Computed values

[PBEsol] Ti6C5 in C2/m: phonon-limited resistivity at 300 K = 15.7 μΩ cm
[r2SCAN-L] ordered Hf0.5Zr0.5STe in P-3m1: density of states within about 0.2 eV of the Fermi level = 0.284 states/eV per atom
[LDA] PdAuO2 in P2/m: density of states within about 0.4 eV of the Fermi level = 0.328 states/eV per atom
[WC] Y2CuGa in Fm-3m (remark: without LO-TO splitting): top optical phonon = 163 cm-1
[HSE06+D3(BJ)] TaWSe3Te in Pm: density of states within about 0.4 eV of the Fermi level = 0.306 states/eV per atom
[PET-OMat-S (machine-learned potential)] Y2Fe2BC in Imma: shear modulus (Hill average) = 61.29 GPa, Young's modulus (Hill average) = 146.1 GPa, highest zone-centre vibration of the computed cell = 571.6 cm⁻¹, energy of mixing from YFeB and YFeC in the P4/nmm structure = 0.264 meV/atom, Poisson's ratio (Hill average) = 0.192, longitudinal speed of sound in a polycrystal = 5.372 km/s
[HSE12] Cs2TlIrCl6 in Fm-3m: calculated smallest direct gap = 3.776 eV
[PBEsol] RbScTe2 in P-3m1: elastic constant C13 = 18.90 GPa, elastic constant C33 = 66.63 GPa, elastic constant C44 = 19.46 GPa, Poisson's ratio (Hill average) = 0.258, longitudinal speed of sound in a polycrystal = 3.451 km/s, transverse speed of sound in a polycrystal = 1.970 km/s
[r2SCAN] Mg2BC2 in I4/mmm (remark: doubtful: the cell and its end members may not have kept one structure): energy of mixing from Mg2C3 and Mg2B3 in the C2/m structure = -172.7 meV/atom
[MACE-MPA-0 (machine-learned potential)] ordered Mg0.2Hg0.8S0.2Te0.8 in I-4m2: energy of formation = -0.30 eV/atom
[PBEsol+D3(BJ)] LaAgMg3In2 in P-4m2: volume = 23.2 Å³/atom
[LDA] α-calcium fluoride: calculated smallest direct gap = 7.230 eV; vs experimental value: smallest direct gap = 12.1 eV (far-UV reflectance)
[MS2] L12 TiRh3, -1.5% uniaxial strain along [111]: density of states within about 0.2 eV of the Fermi level = 0.764 states/eV per atom, mean Fermi velocity = 4.474 10⁵ m/s
[N12] TaMo3N4 in P-3m1: calculated band gap = 0.00 eV
[r2SCAN] Mo2Cu3Ni in P-6m2: energy of formation = 0.31 eV/atom
[HSE06] Ga4S4TeSe in Imm2, on the lattice of Al4S4TeSe: calculated smallest direct gap = 3.104 eV